Compound  Space group  Theory  Remark  Result  expt.
MgTi3Fe4  R-3m  r2SCAN  doubtful  density 5.716 g/cm³; mean distance to the nearest neighbour 2.602 Å; lattice constant a 4.306 Å; lattice constant c 21.24 Å; mean distance from the Fe site to its 14 nearest neighbours 2.819 Å  -
monoclinic O$_{5}$Zr$_{3}$  C2/c  r2SCAN  -  density 5.559 g/cm³; mean distance to the nearest neighbour 2.092 Å; lattice constant a 11.01 Å; lattice constant b 5.377 Å; lattice constant c 7.795 Å; β of the conventional cell 113.6 °  -
tetragonal LaScSi  I4/mmm  PBEsol  -  density 4.821 g/cm³; mean distance to the nearest neighbour 2.959 Å; lattice constant a 4.282 Å; lattice constant c 15.93 Å; mean distance from the La site to its 13 nearest neighbours 3.489 Å  c = 16.051 Å (300 K, neutron powder diffraction)
orthorhombic AgCsPdSe$_{2}$  Imm2  HSE06  -  density 5.499 g/cm³; mean distance to the nearest neighbour 2.751 Å; lattice constant a 3.791 Å; lattice constant b 8.068 Å; lattice constant c 9.974 Å; mean distance from the Ag site to its 17 nearest neighbours 3.956 Å  -